Bi$_{3}$SbS$_{6}$, isolated sheet by PW91 (remark: doubtful) => electron affinity 5.14 eV
rutile titanium dioxide (space group P4$_{2}$/mnm), -2% uniaxial strain parallel to [100] by GW (G0W0@PBEsol) (remark: doubtful: the step to a band edge, which was taken from another method's bands, may not hold here) => calculated band gap 3.25 eV; vs observed: unstrained TiO2 (P42/mnm): band gap = 2.92 eV (polycrystal, 93% dense, diffuse reflectance)
CuAu-I-type MnNi by DFT (PBE) => volume 12.1 Å³ per atom; vs observed: volume = 11.89 Å³/atom (diffraction)
TiVCN (space group P4/mmm), +3% uniaxial strain parallel to [001] by AM05 => density of states within about 0.2 eV of the Fermi level 0.541 states/eV per atom, mean Fermi velocity 4.808 10⁵ m/s